Calculated properties

Within r2SCAN+D4, the (100) surface of CuGaO3SSr2 (P4/nmm, tetragonal) (7.7 Å slab) is found to have a calculated bandgap of 0.42 eV. Experimentally, bulk CuGaO3SSr2 (P4/nmm) has a band gap of 2.43 eV (powder, diffuse reflectance).
Within HSE06, the (110) surface of Ir2PtNiAl4 (P4mm) (4.2 Å film) is found to have an electron work function of 4.99 eV.
Within r2SCAN, Ga3SrZn (Fmm2, orthorhombic) is found to have a length of lattice vector a of 6.147 Å, a cell length b of 6.126 Å, a lattice parameter c of 10.88 Å, a calculated density of 5.870 g/cc, an average nearest-neighbour interatomic distance of 2.705 Å and a mean nearest-neighbor distance d_NN(Ga) of 2.568 Å.
The (110) surface of IrRu2Sc3 (P4/mmm, tetragonal) (6.7 Å slab) was studied in r2SCAN, where its surface energy γ equals 2.14 J/m^2.
Rh3Si (I4/mcm) was studied in HSEsol, where its electronic density of states near the Fermi level (within about 0.2 eV) equals 0.609 states/eV per atom.
Within PBEsol, the (110) surface of Cu4La3Pt2 (C2/m, monoclinic) (7.9 Å slab) is found to have a calculated bandgap of 0.00 eV.
The (110) surface of Cl6Cs2InK (Fm-3m, cubic) (7.7 Å slab) was studied in HSE06, where its electron affinity (EA) equals 2.46 eV.
The (010) surface of Nb5Al (Cmmm) (20.4 Å film) was studied in rev-vdW-DF2, where its electronic density of states near the Fermi level (within about 0.2 eV) equals 1.023 states/eV per atom.
Within r2SCAN+rVV10, the (101) surface of Al4Cu2Fe (I4/mmm, tetragonal) (7.6 Å slab) is found to have an electron work function of 4.64 eV.
Within optB86b-vdW, C substituting for N in GaAlNP (P-4m2) (1 in 8) is found to have an electronic density of states near the Fermi level (within about 0.4 eV) of 0.189 states/eV per atom.
Within r2SCAN, As4GaIn4N (I-4, tetragonal) is found to have a length of lattice vector a of 9.126 Å, a lattice parameter c of 5.810 Å, a calculated density of 5.784 g/cc, an average nearest-neighbour interatomic distance of 2.322 Å and a minimum nearest-neighbour distance of 2.198 Å.
A neutral vacant P site (VP) (6-fold site) in Ni6P4Sc (P-6m2, hexagonal) (33-atom supercell) was studied in r2SCAN, where its average outward movement of the atoms coordinating the defect site equals 0.092 Å and its maximum host-atom displacement Δr_max equals 0.123 Å.
Within PET-MAD-S 1.6 (machine-learned potential), substitutional Rb on the Ra site (RbRa) in As3Ra (C2/m, monoclinic) (1 in every 8 substituted) is found to have a substitution energy E_sub of 1.09 eV.
A neutral Al vacancy (10-fold site) in SrNi2Al9 (P6/mmm) (24-atom cell) was studied in rMGGAC (remark: doubtful: the run may have ended in a false, metastable or unconverged electronic or spin state), where its electronic density of states near the Fermi level (within about 0.4 eV) equals 0.215 states/eV per atom.
Within PET-OMAD-S+D3(BJ) (machine-learned potential), a 2D sheet of Bi2S2Te (R3m, rhombohedral) (layer count 1) is found to have a cleaving energy of 0.66 J/m^2.
AuC2InTi4 (P-6m2, hexagonal) was studied in r2SCAN+SOC (remark: doubtful: it includes the strain energy of another functional's geometry), where its formation energy equals -0.80 eV/atom.
Within HSE06, the (110) surface of In4Sc5Zr (P4/mmm, tetragonal) (4.6 Å slab) is found to have an electronic density of states near the Fermi level (within about 0.2 eV) of 0.689 states/eV per atom.
Within MS-B86bl, substitutional Sb on the Si site (SbSi) in L12 Ni3Si (1 in every 8 substituted) is found to have a substitution energy E_sub of 1.52 eV.
Within r2SCAN, PbCd2STe2 (P3m1) is found to have a calculated lowest direct bandgap of 1.704 eV.
Within PBEsol, substitutional W on the Nb site (WNb) (3-fold site) in CCuNb2S2 (P3m1, trigonal) (1 in every 8 substituted) is found to have an electronic density of states near the Fermi level (within about 0.4 eV) of 0.285 states/eV per atom.
Within optB88-vdW, ordered Cd0.25Mg0.25Hg0.5S0.75Se0.25 (Pm, monoclinic) is found to have a CBM effective mass of 0.06 mₑ.
Within r2SCAN+rVV10, Bi substituting for Te (site 2 of 3) in Mg3Cd2ZnTe6 (P-4m2) (1 in 24) (remark: doubtful: it includes the strain energy of another functional's geometry) is found to have a substitution energy E_sub of 2.37 eV.
Within r2SCAN, Nb substituting for Si in C40 CrSi2 (P6222) (1 in 18) is found to have a substitution energy E_sub of 2.32 eV.
The (10-10) surface of La3CoAl3Sn2 (P-62m) (6.4 Å film) was studied in r2SCAN, where its electron work function equals 3.46 eV.
Within r2SCAN+rVV10, Fe2P-type Pd2Si is found to have an average volume per atom of 14.0 Å^3/atom. When it is measured, the volume is 13.94 Å³/atom (diffraction).
Within r2SCAN, Fe4Pd2Pt3 (C2/m, monoclinic) is found to have a calculated bandgap of 0.00 eV.
A neutral Ag interstitial in Ca4MgAg (P4/mmm) (24-atom cell, from the pure elements) was studied in rMS-RPBEl (remark: doubtful: it includes the strain energy of another functional's geometry), where its defect formation energy equals 0.28 eV.
Fe substituting for Hg in Cu2HgSiSe4 (Pmn21) (1 in 4) was studied in r2SCAN, where its substitution energy E_sub equals -0.04 eV.
A 2D sheet of HfS6VZr (P312, trigonal) (2 layers thick) was studied in rVV10, where its cleaving energy equals 0.42 J/m^2.
Within HSE06, the (001) surface of InSn2 (I4/mmm, tetragonal) (14.7 Å slab) (remark: doubtful) is found to have an electronic density of states near the Fermi level (within about 0.2 eV) of 0.423 states/eV per atom.
HfIr9Nb2 (P-3m1, trigonal) was studied in r2SCAN, where its electronic density of states near the Fermi level (within about 0.4 eV) equals 0.444 states/eV per atom, its G_H equals 204.3 GPa, its Young's modulus E in the Hill approximation equals 507.0 GPa, its alloy formation enthalpy from the Pm-3m parent compounds NbIr3 and HfIr3 equals -15.23 meV per atom, its ν (Hill average) equals 0.241 and its isotropic aggregate V_P equals 5.561 km/s.
A neutral vacant C site (Va_C) (site 6 of 6) in ordered Ta1.5Nb0.5VC3 (P3m1, trigonal) (48-atom simulation cell, with respect to the elemental phases) was studied in MS-PBEl (remark: doubtful: it includes the strain energy of another functional's geometry), where its defect formation energy equals -0.18 eV.